Formula; Space group; System; Method; Volume [Å^3/atom]; experiment
trigonal CsIO6Pt; P312, No. 149; -; r2SCAN+D3(BJ)-ATM; 17.6; -
tetragonal AlMgSr2; P4mm, No. 99; -; DFT-HSE06; 34.9; -
CsTl2I3; P-3m1; -; WC; 45.1; -
tetragonal MoRuTaV; P4mm, No. 99; -; SevenNet-l3i5 (machine-learned potential); 15.4; -
Mg2Zn4Se3S2Te; P1; -; r2SCANh+SOC; 23.6; -
trigonal AlAsGa2P2; P3m1, No. 156; under biaxial strain of +2.4% in the (0001) plane; GFN1-xTB (tight binding); 23.1; -
rhombohedral In3N7Sc4; R3m, No. 160; -; PET-OMat-S (machine-learned potential); 12.2; -
orthorhombic HfN4TaTi2; Pmmm, No. 47; -; DFT-r2SCAN; 10.4; -
trigonal CGeSi2; P3m1, No. 156; under biaxial strain of +0.8% in the (0001) plane; DFT (LDA); 14.8; -
tetragonal RuTaVW; P4mm, No. 99; uniaxially strained by -1.5% along [110]; MS0; 14.9; -
trigonal AsBeHZn; P3m1, No. 156; -; DFT-HSE06; 12.9; -
trigonal C3HfNbTa; P3m1, No. 156; under biaxial strain of -1.2% in the (11-20) plane; PET-MAD-S 1.6 (machine-learned potential); 11.4; -
cubic Cu4PdSb; F-43m, No. 216; -; DFT (LDA); 13.2; -
Sr2ScO3H; I4mm; -; DFT-PBEsol; 14.7; -
MgLu2Zn; Fm-3m; -; optB86b-vdW; 22.6; -
orthorhombic Ca2GaNiPt; Imm2, No. 44; at 1.5 GPa; DFT-HSE06; 20.1; -
D03-ordered AlFe3; -; -; MACE-MPA-0 (machine-learned potential); 12.1; -
YGaCO; R-3m; -; DFT-HSE06; 13.6; -
monoclinic PRbS2; Cc, No. 9; -; MACE-MPA-0 (machine-learned potential); 32.0; -
CuAu-ordered AgInS2; -; -; PET-OMAD-S (machine-learned potential); 23.9; AgInS2 (R-3m): volume 19.76 Å³/atom (diffraction)
tetragonal AuTa; P4/nmm, No. 129; superlattice with 4/4 periodicity; MACE-MPA-0 (machine-learned potential); 17.9; -
SbTe2; C2/m; -; DFT-r2SCAN; 33.3; -
orthorhombic InMgPt2; Cmcm, No. 63; -; DFT (LDA); 16.0; -
orthorhombic Ba3Y; Cmmm, No. 65; -; PET-OMat-S (machine-learned potential); 52.1; -